According to hybrid DFT (HSE06), orthorhombic In5P3S3 (Pmm2, orthorhombic) has a theoretical smallest direct band-gap energy E_g,dir of 1.73 eV and a theoretical band gap with SOC of 1.73 eV.
At the DFT (r2SCAN) level, tetragonal PmAsO4 (I4_1/amd, tetragonal) (remark: 4f levels left out) shows a theoretical smallest direct band-gap energy E_g,dir of 4.86 eV.
According to hybrid DFT (HSE06), Ag2Sc2GeO6 (C2/m) has a theoretical smallest direct band-gap energy E_g,dir of 3.66 eV and a theoretical band gap with SOC of 3.31 eV.
According to hybrid DFT (HSE06), monoclinic Cu2HgI2Cl2 (P2, monoclinic) has a theoretical smallest direct band-gap energy E_g,dir of 1.50 eV, a theoretical band gap with SOC of 1.40 eV and a theoretical direct band gap with SOC of 1.40 eV.
At the hybrid DFT (HSE06) level, triclinic BaNiP2O7 (P-1, triclinic) shows a theoretical smallest direct band-gap energy E_g,dir of 5.14 eV.
According to hybrid DFT (HSE06), orthorhombic TiO2 (Pnma, orthorhombic) has a theoretical smallest direct band-gap energy E_g,dir of 4.45 eV and a theoretical band gap with SOC of 4.41 eV. In experiments on TiO2 (anatase, I41/amd), the smallest direct gap is 3.98 eV (experiment quoted from earlier work). In experiments on TiO2 (phase not stated), the band gap is 3.1 eV (298 K).
At the hybrid DFT (HSE06) level, monoclinic K3NbO3S (P2_1/m, monoclinic) shows a theoretical smallest direct band-gap energy E_g,dir of 4.67 eV and a theoretical band gap with SOC of 4.62 eV.
According to r²SCAN+rVV10, Rb3TlTe4 (Immm) has a theoretical smallest direct band-gap energy E_g,dir of 0.42 eV and a theoretical band gap with SOC of 0.09 eV.